Calculated properties

As$_{3}$Ga$_{2}$In$_{4}$P$_{3}$ (Cm), uniaxial strain ε = -1.5% along [001] by HSE06@PBE -> calculated minimum direct band gap 0.986 eV
AlAs$_{4}$GaIn$_{2}$ (Pmm2), in the In$_{2}$GaAlSb$_{4}$ lattice by r2SCAN0 -> calculated minimum direct band gap 0.720 eV
AlN$_{5}$Sc$_{2}$Y$_{2}$ (R3m) by GGA-PBEsol (remark: doubtful: the gap is so narrow that the bands may be crossed or inverted) -> calculated minimum direct band gap 0.970 eV
HfS$_{8}$Ti$_{2}$Zr (P3m1), ε$_{biax}$ = +4.5% in the (0001) plane, all other strains zero by HSEsol -> calculated minimum direct band gap 0.890 eV
cubic perovskite LaO$_{3}$Sc (Pm$\bar{3}$m), in the LaTiO$_{3}$ lattice by GGA-PBE -> calculated minimum direct band gap 2.824 eV; vs measured: unstrained LaO3Sc (Pnma): band gap 6.0 eV (onset of optical conductivity)
GaInO$_{3}$ (R$\bar{3}$), applied [1$\bar{1}$00]–[11$\bar{2}$0] shear of +2.25% by r²SCAN -> calculated minimum direct band gap 2.228 eV; vs measured: unstrained GaInO3 (β-Ga2O3 type, C2/m): band gap 3.3 eV (approximate)
IPZn$_{2}$, two-dimensional crystal by GGA-PBEsol -> calculated minimum direct band gap 1.127 eV
GeN$_{8}$Si$_{5}$ (Pm), uniaxial strain ε = -1.5% along [100] by HSE06@PBE -> calculated minimum direct band gap 5.667 eV
ZrSeTe, sheet by HSE -> calculated minimum direct band gap 1.385 eV
AlGa$_{3}$Mg$_{2}$O$_{8}$ (R$\bar{3}$m) by mBJ -> calculated minimum direct band gap 5.663 eV
Cu$_{2}$O (Pn$\bar{3}$m), pressure: 4 GPa by HSE -> calculated minimum direct band gap 2.144 eV; vs measured: Cu2O (cubic, Pn-3m) at ambient pressure: band gap 2.17 eV (298 K)
GaAl2AsSb2 (P3m1), -0.75% biaxial strain in the (0001) plane by B3PW91 -> calculated minimum direct band gap 1.110 eV
Mo$_{2}$S$_{3}$Se (P2$_{1}$/m), +2.4% (001) biaxial strain by HSE06@PBE -> calculated minimum direct band gap 1.746 eV
GaInN2 (P-4m2) by GGA-PBE -> calculated minimum direct band gap 0.185 eV; vs measured: In0.5Ga0.5N (alloy, wurtzite, P63mc): band gap 1.75 eV (film, 295 K, optical absorption)
GeTiO4 (F-43m), -4.5% biaxial strain in the (001) plane by GGA-PBE -> calculated minimum direct band gap 4.350 eV
HfO$_{8}$Zr$_{3}$ (P$\bar{4}$m2) by WC -> calculated minimum direct band gap 4.115 eV
AlLaO$_{3}$ (P3m1) by SCAN -> calculated minimum direct band gap 2.306 eV; vs measured: AlLaO3 (perovskite, R-3c): band gap 5.6 eV
perovskite KZnF<sub>3</sub> (#221), under uniaxial strain of -2.25% in the [001] direction, other dimensions fixed by HSE06@PBE -> calculated minimum direct band gap 8.078 eV
YAlO3 (R-3c) by GGA-PBE -> calculated minimum direct band gap 5.084 eV
CdS$_{2}$Zn (P6$_{3}$mc) by GW (G0W0@PBE) -> calculated minimum direct band gap 2.311 eV
CdHgS$_{2}$ (R3m), uniaxial strain ε = -0.5% along [11$\bar{2}$0] by HSE06@PBE -> calculated minimum direct band gap 0.965 eV
Li$_{2}$O$_{6}$SbTa (R3), pressure: 3 GPa by WC -> calculated minimum direct band gap 3.428 eV
zinc-blende SZn (F$\bar{4}$3m), -1% (111) biaxial strain by MS2 -> calculated minimum direct band gap 2.520 eV; vs measured: unstrained SZn (β, zincblende, F-43m): band gap 3.84 eV
GaSb by PBE0 -> calculated minimum direct band gap 1.443 eV; vs measured: band gap 0.81 eV (zincblende, 4 K)